According to PBEsol+SOC, a two-dimensional (2D) nanosheet of Zn2NBr has an ionization potential (IP) of 4.3 eV.

At the PET-OMat-S (machine-learned potential) level, tetragonal ZrHfC2 (P4/mmm, tetragonal) shows a V/N of 13 Å^3/atom.

At the DFT-PBE level, Cd7MgSe8 (P3m1) shows an enthalpy of formation of -0.7 eV per atom.

At the MACE-MPA-0 (machine-learned potential) level, NbP (Fm-3m) shows a V/N of 15 Å^3/atom.

At the DFT-PBE level, orthorhombic ZrNbMn (Imma, orthorhombic) shows a magnetization M of 0.1 Bohr magnetons per atom.

At the DFT (LDA) level, hcp Zn shows a V/N of 14 Å^3/atom. Measurements on it find a volume of 15.21 Å³/atom (diffraction).

At the DFT (r2SCAN) level, Li2IrReO6 (R3) shows a calculated band gap Eg of 0.3 eV.

At the PW91 level, Ag3Cu3Sn2 (Pmm2) (+1.5% biaxial strain in the (001) plane) shows a density of states N(E) averaged over approximately EF ± 0.2 eV of 0.251 states/eV per atom.